DFT results

| crystal | symmetry | functional | result | expt. |
|---|---|---|---|---|
| BaSr<sub>2</sub>CaS<sub>4</sub> | No. 65 | HSE06 | calculated lowest direct bandgap 3.276 eV; hole effective mass (harmonic mean over directions) 0.537 mₑ | - |
| SrIn<sub>2</sub>O<sub>4</sub> | No. 139 | HSE06+D3(BJ) | calculated lowest direct bandgap 2.395 eV | SrIn2O4 (orthorhombic, Pnma): band gap = 3.67 eV (powder, diffuse reflectance) |